1. PbZnTe2 (P-4m2, #115), in the unit cell of HgZnTe2: DFT (LDA) (remark: without LO-TO splitting) highest zone-center phonon frequency 230 cm-1
2. CdHgS2 (P3m1, #156), P3m1-type order, 33% pairs of dissimilar atoms: DFT-HSE06 theoretical band gap 1.2 eV
3. NaHF2 (R-3m, #166): DFT-PBEsol lowest optical phonon at the zone centre (negative if imaginary) 154.8 cm⁻¹, mean electronic relative permittivity 1.728
4. Cs2TlGaI3F3 (R3m, #160): DFT-PBE density 4.456 g/cm³, mean distance to the nearest neighbour 2.790 Å, lattice constant a 8.208 Å, lattice constant c 18.73 Å, mean distance from the I site to its first shell of neighbours 3.038 Å
5. GaAlP2 (P-4m2), +1.6% uniaxial strain along [100], other dimensions held: DFT-PBE mean distance to the nearest neighbour 2.391 Å, shortest distance from Al to its first shell of neighbours 2.386 Å, longest distance from Al to its first shell of neighbours 2.398 Å
6. AsSbSeTe2, atomically thin sheet: MACE-MPA-0 (machine-learned potential) (remark: without LO-TO splitting) highest zone-center phonon frequency 205 cm-1
7. L10 FePt (P4/mmm): DFT-PBEsol density of states within about 0.2 eV of the Fermi level 0.639 states/eV per atom, mean Fermi velocity 5.072 10⁵ m/s, spin polarisation near the Fermi level -35.73 %, largest spin moment on one atom 2.834 μB; vs experimental value: ordered moment 2.8 μB (for Fe, by neutron diffraction, on a bulk sample)
8. GeSi2 (Imm2, #44), at 2 GPa: Tersoff (force field) (remark: without LO-TO splitting) highest zone-center phonon frequency 530 cm-1
9. CoPt3Cu3 (Imm2, #44), +0.75% (001) biaxial strain: EAM (force field) energy relative to the unstrained cell 1.184 meV/atom, mean in-plane stress, positive in tension 1.959 GPa
10. ZrNbTi2Si4 (Pmm2): DFT-r2SCAN volume 16 Å³/atom
11. Rb2SnF6 (Fm-3m, #225): DFT-PBEsol formation energy -2.7 eV/atom
12. RuCu9Al2 (P-3m1, #164), at 2.5 GPa: DFT-r2SCAN lattice constant a 4.073 Å, lattice constant c 9.972 Å, density 8.427 g/cm³, mean distance to the nearest neighbour 2.464 Å, shortest distance from Cu to its first shell of neighbours 2.440 Å, longest distance from Cu to its first shell of neighbours 2.886 Å
13. In2TeS (R-3m, #166): DFT-PBEsol lattice constant a 4.168 Å, lattice constant c 20.05 Å, density 6.430 g/cm³, mean distance to the nearest neighbour 2.882 Å, shortest distance from Te to its first shell of neighbours 3.036 Å, longest distance from Te to its first shell of neighbours 3.036 Å
14. InGaAsSb (P3m1, #156), -0.8% (10-10) biaxial strain: DFT (LDA) theoretical band gap 0.0 eV
15. Co2Ni2Si7Ge (Fmm2): PET-OMat-S (machine-learned potential) bulk modulus 147 GPa
16. 3R-CuScO2: DFT-r2SCAN volume 13 Å³/atom; vs experimental value: volume 12.75 Å³/atom (diffraction)
17. Nb4CN3 (Cmmm, #65): LDA (VWN) density of states within about 0.2 eV of the Fermi level 0.415 states/eV per atom
18. Li2Ag4O3 (P-3m1, #164), at 8 GPa: DFT-PBEsol volume 11 Å³/atom
19. HfZrO4 (I41/a, #88): HSE06@PBE theoretical band gap 6.3 eV
20. YLiOS (P3m1, #156): MACE-MPA-0 (machine-learned potential) bulk modulus 77 GPa
21. VCrP8 (C2, #5): PET-OMat-S (machine-learned potential) volume 15 Å³/atom
22. HfNbAlC (P-3m1, #164): DFT-r2SCAN volume 15 Å³/atom
23. Sn5S2Se3 (R-3m, #166): CHGNet 0.3.0 (machine-learned potential) volume 27 Å³/atom
24. Hf2SSe3, sheet: DFT-PBE electron affinity 5.0 eV
25. Hf2S3Se, atomically thin sheet, uniaxially strained in-plane by +1.5%, normal to a shortest lattice vector: DFT-PBE ionization energy 6.0 eV
26. Au3NbSe3S (R3m, #160): SevenNet-l3i5 (machine-learned potential) formation energy -0.4 eV/atom
27. SrZnNF (P4/nmm): PBE+D4 (remark: doubtful) hole mass (harmonic mean over directions) 0.738 m_e
28. Hf3ZrO8 (P-4m2, #115), +1.2% (001) biaxial strain: MS2 (remark: doubtful) hole mass (harmonic mean over directions) 1.450 m_e
29. Na2ScNiF7 (Imma, #74): PBE+U formation energy -3.3 eV/atom
30. Ta3VO10 (Amm2, #38), +1.5% (100) biaxial strain: DFT-PBE volume 17 Å³/atom
31. Sr3HfTi2O9 (P4/mmm), -1.2% uniaxial strain along [001]: r2SCAN+rVV10 (remark: doubtful) hole mass (harmonic mean over directions) 1.241 m_e
32. AgCu5Al2 (R-3m, #166): PET-OMAD-S (machine-learned potential) (remark: without LO-TO splitting) highest zone-center phonon frequency 275 cm-1